Computed values

Crystal  Symmetry  Functional  Result  observed
BaOSZn  Cmcm  hybrid DFT (HSE06)  computed Eg 3.4 eV  band gap = 3.9 eV (powder, diffuse reflectance)
BBi₂Hf₂  P-3m1  DFT (r2SCAN)  cell volume per atom 24 A^3/atom  -